DFT results

[DFT (PBEsol)] CdO [Fm-3m], -0.8% uniaxial strain along [110]: atomic volume = 13.1 Å³ per atom [experiment: unstrained CdO (Fm-3m): volume = 12.95 Å³/atom (diffraction)]
[GFN1-xTB (tight binding)] ordered NiGe0.125Si0.875 [Pm], ε_[100] = +3%, uniaxial (remark: doubtful: it relaxed to a cell whose proportions differ from the given one's by over 8%): atomic volume = 13.9 Å³ per atom
[AM05] C [Fd-3m]: atomic volume = 5.7 Å³ per atom [experiment: volume = 5.67 Å³/atom (323 K, diffraction)]
[GFN1-xTB (tight binding)] Pt3ZrSe8 [P2/m], at a pressure of 6 GPa: atomic volume = 18.6 Å³ per atom
[DFT (PBE)] rock-salt HfN [Fm-3m]: atomic volume = 11.7 Å³ per atom [experiment: volume = 11.53 Å³/atom (diffraction)]
[DFT (r2SCAN)] rhombohedral CuScO2: atomic volume = 12.8 Å³ per atom [experiment: volume = 12.75 Å³/atom (diffraction)]
[PET-OMat-S (machine-learned potential)] MoW2NbSi8 [Cmmm], (100) in-plane biaxial strain of -1.5%: atomic volume = 13.6 Å³ per atom
[DFT (PBEsol)] Sr4Te3Se [Pm-3m]: atomic volume = 34.6 Å³ per atom